Computed values

1. Ti2SnSiO8 [Imm2]: PBEsol V/N 10.2 A^3/atom
2. Au1 Pd1 Sb2 Yb2 [P-4m2]: HSEsol V/N 24.2 A^3/atom
3. C8H10 [P21/c], at 1 GPa: HSE06+D3 V/N 8.0 A^3/atom [observed: C8H10 (P21/c) at ambient pressure: volume 9.18 Å³/atom (160 K, diffraction)]
4. AgAuS [Ima2]: rev-vdW-DF2 V/N 22.6 A^3/atom
5. La2Ni4CoSi3 [P-4m2]: PBEsol V/N 15.6 A^3/atom
6. Au1 Ni1 Pd2 Sn4 [P-3m1]: mBEEF V/N 19.5 A^3/atom
7. As6 In7 N1 [R3m], -1.6% biaxial strain in the (0001) plane: PBEsol V/N 25.7 A^3/atom
8. O2 Sr1 [I4/mmm], +2% uniaxial strain along [100]: MACE-MPA-0 (machine-learned potential) V/N 14.9 A^3/atom [observed: unstrained O2 Sr1 (I4/mmm): volume 13.76 Å³/atom (diffraction)]